Computed values

Formula & Symmetry & System & expt. & Functional & Remark & Result \\
\hline
Ba$_{3}$Mg$_{2}$Cu$_{2}$Bi$_{4}$ intermetallic & #164 & - & - & DFT-PBEsol & doubtful: it includes the strain energy of another functional's geometry & ΔH$_{f}$ -0.59 eV atom⁻¹ \\
Fe7Mn3 & P3m1 & +4.5% shear strain between [0001] and [11-20] & - & PET-OMat-S (machine-learned potential) & - & strain-induced change in total energy 7.093 meV atom⁻¹; τ$_{shear}$ 4.829 GPa \\
La$_{2}$PdGa$_{3}$ intermetallic & #69 & - & - & vdW-DF-C09 & - & D(E) averaged from about 0.4 eV below to about 0.4 eV above E$_{F}$ 0.795 states/eV per atom \\
MgZnHg4S6 & Cm & - & - & DFT-HSE06 & - & cell volume per atom 24.3 Å³/atom \\
In$_{5}$PAs$_{3}$Sb & #44 & - & - & HSE12s+SOC & doubtful: the gap is so narrow that the bands may be inverted & CBM effective mass 0.03 m0 \\
fluorite-type PtAl2 & Fm-3m & - & - & HSE12s & - & D(E) averaged from about 0.2 eV below to about 0.2 eV above E$_{F}$ 0.331 states/eV per atom; average v$_{F}$ 11.93 10⁵ m/s \\
Cr$_{2}$NiCu intermetallic & #123 & in the unit cell of Cr$_{2}$PtCu & - & HSE12 & - & D(E) averaged from about 0.4 eV below to about 0.4 eV above E$_{F}$ 0.446 states/eV per atom; largest single-site spin moment (m$_{max}$) 3.926 μ_B \\
Rb$_{5}$CuBiAs (rubidium copper bismuth arsenide) & #160 & - & - & DFT-r2SCAN & - & ΔH$_{f}$ -0.41 eV atom⁻¹ \\
KLa2NbO6 & R3 & - & - & DD-PBE0 & - & theoretical band gap E$_{g}$ 5.96 eV \\
RuPd4IrSi3 & Amm2 & - & - & MACE-MPA-0 (machine-learned potential) & - & cell volume per atom 14.2 Å³/atom \\
Sc$_{2}$Pd$_{3}$Ag intermetallic & #99 & - & - & DFT-HSE06 & - & theoretical band gap E$_{g}$ 0.00 eV \\
Ba$_{5}$As$_{2}$OSe & #123 & in the unit cell of Ba$_{5}$Sb$_{2}$OSe & - & RS-DDH & - & theoretical minimum vertical band gap 1.293 eV \\
ScTe & P63/mmc & - & volume 24.71 Å³/atom (293 K, diffraction) & WC & - & cell volume per atom 24.4 Å³/atom \\
BeO (beryllium oxide) & #136 & (100) biaxial strain, ε$_{∥}$ = +3%, ε$_{⊥}$ = 0 & - & DFT-HSE06 & - & CBM effective mass 0.54 m0 \\
Zr$_{2}$PtPd intermetallic & #11 & in the unit cell of Zr$_{2}$PtNi & - & DFT-r2SCAN & doubtful & D(E) averaged from about 0.2 eV below to about 0.2 eV above E$_{F}$ 0.422 states/eV per atom \\
Sc$_{6}$BC & #10 & +1.6% biaxial strain parallel to (001) & - & DFT-PBEsol & - & D(E) averaged from about 0.2 eV below to about 0.2 eV above E$_{F}$ 1.228 states/eV per atom; strain-induced change in total energy 4.547 meV atom⁻¹; average in-plane normal stress (+ tensile, − compressive) 2.434 GPa \\